We ran r2SCAN on Ni in Fm-3m and found that its volume is 10.5 Å³/atom. Experiment gives it a volume of 10.94 Å³/atom (293 K, diffraction).